First-principles data

r2SCAN+D3(BJ) predicts that monoclinic In2BiSbTe6 (Pm, No. 6) (-1.5% biaxial strain in the (001) plane) has a frequency of the lowest Γ-point optical mode (negative values denote imaginary frequencies) of 34.07 cm^-1.
DFT-PBEsol gives Ca2MgO3 (Immm) (at 3 GPa) an ε(0) of 24.8.
PET-OMat-S (machine-learned potential) gives tetragonal WMnSr2O6 (I4/m, No. 87) (remark: not the ground state; without LO-TO splitting) a maximum zone-center phonon frequency (no LO-TO splitting) of 786 cm^-1. In the lab, WMnSr2O6 (P21/c) shows a highest zone-centre phonon of 830 cm⁻¹ (powder, Raman).
DFT-PBEsol predicts that triclinic Nb2Ta2As5P3 (P1, No. 1) has a ΔH_f of -0.63 eV atom⁻¹.